Calculated properties

BiSbS₃ in P2₁/m by PBE+D3(BJ) → ρ 5.721 g/cm^3, ⟨dNN⟩ 2.666 angstrom, unit cell dimension a 6.902 angstrom, b 3.945 angstrom, c lattice constant 9.389 angstrom, conventional-cell β 104.2 °
In2GaP3 in Cm, P1 order by DFT (LDA) → ρ 4.721 g/cm^3, ⟨dNN⟩ 2.412 angstrom, unit cell dimension a 6.960 angstrom, b 12.06 angstrom, c lattice constant 6.971 angstrom, conventional-cell β 109.4 °
Mg₃SbH₃ in Pm3̄m by DFT (PBEsol) → ρ 2.322 g/cm^3, ⟨dNN⟩ 2.605 angstrom, unit cell dimension a 5.209 angstrom, mean Sb-site bond distance (CN = 6) 2.605 angstrom
tantalum(III) nitride in P6₃/mmc by DFT (PBEsol) → ρ 15.24 g/cm^3, ⟨dNN⟩ 2.222 angstrom, unit cell dimension a 2.892 angstrom, c lattice constant 5.866 angstrom, mean Ta-site bond distance (CN = 6) 2.222 angstrom; vs expt.: a = 3.048, c = 4.918 Å (diffraction); TaN (phase not stated): density = 13.7 g/cm³ (bulk)
KBiZr2O6 in Amm2 by DFT (PBEsol) → ρ 6.099 g/cm^3, ⟨dNN⟩ 2.137 angstrom, unit cell dimension a 8.298 angstrom, b 5.800 angstrom, c lattice constant 5.957 angstrom, mean Zr-site bond distance (CN = 6) 2.098 angstrom
Au3Zn2 in R-3m by DFT (PBE) → ρ 14.18 g/cm^3, ⟨dNN⟩ 2.761 angstrom, unit cell dimension a 2.942 angstrom, c lattice constant 33.83 angstrom, mean Au-site bond distance (CN = 12) 2.920 angstrom
Pb₂Hg₆SeSTe₆ in R3m by DFT (PBEsol) → ρ 7.743 g/cm^3, ⟨dNN⟩ 2.734 angstrom, unit cell dimension a 8.898 angstrom, c lattice constant 23.41 angstrom, mean Pb-site bond distance (CN = 4) 3.054 angstrom
orthorhombic strontium tin oxide in Pnma, pressure: 2.5 GPa by DFT (r2SCAN) → ρ 6.433 g/cm^3, ⟨dNN⟩ 2.145 angstrom, minimum pair distance r_min around Sn sites 2.053 angstrom; vs expt.: SrSnO3 (orthorhombic, Pnma) at ambient pressure: density = 6.56 g/cm³ (powder, X-ray density)
GeBi₄Te₇ in P3̄m1 by rev-vdW-DF2 → ρ 7.476 g/cm^3, ⟨dNN⟩ 3.082 angstrom, unit cell dimension a 4.389 angstrom, c lattice constant 23.99 angstrom, mean Bi-site bond distance (CN = 6) 3.176 angstrom; vs expt.: density = 7.638 g/cm³ (trigonal, from X-ray cell), a = 4.356, c = 23.928 Å (trigonal, XRD)
KNaVNbO₆ in Pmmm by DFT (PBE) → ρ 4.222 g/cm^3, ⟨dNN⟩ 2.084 angstrom, unit cell dimension a 3.921 angstrom, b 5.501 angstrom, c lattice constant 5.506 angstrom, mean V-site bond distance (CN = 6) 1.915 angstrom
Ge₇C in P4̄3m by DFT (PBEsol) → ρ 5.444 g/cm^3, ⟨dNN⟩ 2.229 angstrom, unit cell dimension a 5.415 angstrom, mean C-site bond distance (CN = 4) 2.106 angstrom
LiHgC₁₂ in P6/mmm by DFT (PBEsol) → ρ 3.478 g/cm^3, ⟨dNN⟩ 1.656 angstrom, unit cell dimension a 4.285 angstrom